NbAg (P6₃/mmc, #194), using the NbCu cell parameters by DFT-PBEsol -> average electron speed at the Fermi level 3.062 10⁵ m/s
D019 Mg₃Al by PET-OMAD-S (machine-learned potential) -> atomic volume 20.5 Å3/atom
LaPt₂Si (R3̄m, #166) by DFT-PBEsol -> formation enthalpy -1.02 eV atom⁻¹
Ba₂ZrSnO₆ (Fm3̄m, #225), under an applied pressure of 6 GPa by DFT-PBEsol -> frequency of the lowest Γ-point optical mode (negative values denote imaginary frequencies) 48.96 1/cm
Au₂ZnSiS₄ (I4̄2m, #121), under an applied pressure of 2 GPa by DFT-PBEsol -> directionally averaged hole effective mass (harmonic mean) 0.199 m_e
MoSeS (P6̄m2, #187) by GFN1-xTB (tight binding) (remark: doubtful: it relaxed to a cell whose proportions differ from the given one's by over 8%; without LO-TO splitting) -> maximum zone-center phonon frequency (no LO-TO splitting) 396 1/cm; vs experiment: MoSeS (Janus 2H-type monolayer, P3m1): highest zone-centre phonon 441 cm⁻¹ (monolayer, 298 K, Raman)
HgPNI₂ (Amm2, #38), under an applied pressure of 4 GPa by rev-vdW-DF2 -> maximum first-shell I–neighbour separation r_max 3.007 Å, volumetric change -18.42 %
Zn₂SSe (Pmn2₁, #31), biaxially strained by +1.6% in the (010) plane by PBE+D3(BJ) -> E_strained − E_unstrained 3.981 meV atom⁻¹, mean in-plane stress σ_∥ (positive = tensile) 1.891 GPa